Simulation summary

crystal	symmetry	case	method	remark	result	observed
ReMn2Rh3	P4/mmm	(001) surface	PET-MAD	-	energy of the N$_{2}$ dissociation transition state, optimised and evaluated with a machine-learned interatomic potential -2.31 eV; MLIP molecular adsorption energy of N$_{2}$ (MLIP-relaxed structures) -2.74 eV; dissociative adsorption energy of N$_{2}$ with fragments on neighboring sites, relaxed and evaluated with a machine-learned potential -3.27 eV	-
AgHgSeBr	Pmma	-	DFT-HSE06	-	calculated E$_{g}$^dir 2.58 eV	-
AlPO$_{4}$ (AFI) at T = 310 K and p = 6 bar	-	-	PBE-D3(BJ)	-	excess energy over the quartz structure 9.24 kJ/mol per T	-
BaGaSnH	P3m1	-	r2SCAN+rVV10	-	D$_{calc}$ 5.70 g/cm^3; ΔE vs. competing phases -16 meV per atom; cohesive energy of the solid 3.41 eV/atom	-
Be-doped GaAs (10^19.15 cm⁻³) grown at 1000 °C with an anion share of 0.3	-	-	r2SCAN	-	log10 p (cm^-3) 19.15; common logarithm of the compensating charge per cubic centimetre 12.41; decimal logarithm of the solubility in atoms per cubic centimetre 20.51; chemical-potential supersaturation -0.752 eV	-
UIrSi$_{3}$	I4mm	-	DFT-r2SCAN	-	net magnetization 0.0 Bohr magnetons per atom	saturation moment per atom 0.132 μB (single crystal, in a saturating field, along c, 2 K, magnetisation)
TmAgSe$_{2}$	P2$_{1}$2$_{1}$2$_{1}$	H interstitial defect (H$_{\mathrm{i}}$)	r2SCAN, against HSE06's band edges	4f levels left out	depth of the defect's deepest level from the nearer band edge 0.90 eV; donor level below the CBM 0.90 eV; acceptor level of interstitial hydrogen above the valence-band maximum 1.12 eV	-
ordered Na$_{0.2}$Li$_{0.8}$H	R$\bar{3}$m	start: r²SCAN	G₀W₀@r2SCAN	-	smallest vertical quasi-particle gap at the G₀W₀ level with an r²SCAN reference 6.05 eV; r2SCAN-based G0W0 direct–fundamental gap difference 0.00 eV	-